Calculated properties

* AuK3CsCl3 (space group Pm-3m): MACE-MPA-0 (machine-learned potential) mean atomic volume 37.2 Å³ per atom
* ZrHf4N4 (space group I4/m): SevenNet-l3i5 (machine-learned potential) mean atomic volume 13.1 Å³ per atom
* CoFeB (space group Ima2): TM mean atomic volume 8.7 Å³ per atom
* ZnCdHg2O4 (space group I-42m): HSE06 mean atomic volume 15.7 Å³ per atom
* NiZrGeSi (space group Pmn2_1): WC mean atomic volume 14.9 Å³ per atom
* Mg4Au (space group I4/mmm): MACE-MPA-0 (machine-learned potential) mean atomic volume 20.6 Å³ per atom
* ordered Mg0.5Zn0.5O (space group P-4m2), at 20 gigapascals: PBEsol mean atomic volume 9.7 Å³ per atom
* CsGaH4 (space group F-43m): PBEsol+D3(BJ) mean atomic volume 17.8 Å³ per atom
* wurtzite InP (space group P63mc), +1.5% uniaxial strain along [1-100]: PET-MAD-S 1.6 (machine-learned potential) mean atomic volume 25.9 Å³ per atom [lab value: unstrained InP (F-43m): volume = 25.03 Å³/atom (diffraction)]
* Li2RbCsBr2Cl2 (space group Amm2): r2SCAN mean atomic volume 30.9 Å³ per atom
* RuTa3 (space group P4/mmm): HSE06 mean atomic volume 16.8 Å³ per atom
* TiWC2 (space group R3m): HSE03 mean atomic volume 10.2 Å³ per atom
* MoHf2SiC4 (space group P3m1): HSE06 mean atomic volume 13.6 Å³ per atom
* MoTa2V (space group P4/mmm): r2SCAN mean atomic volume 16.2 Å³ per atom
* MgCdS2 (space group P3m1), -1% uniaxial strain along [1-100]: r2SCAN mean atomic volume 23.9 Å³ per atom
* AuIr2Cr3Zr6 (space group Cmmm): r2SCAN+rVV10 mean atomic volume 17.8 Å³ per atom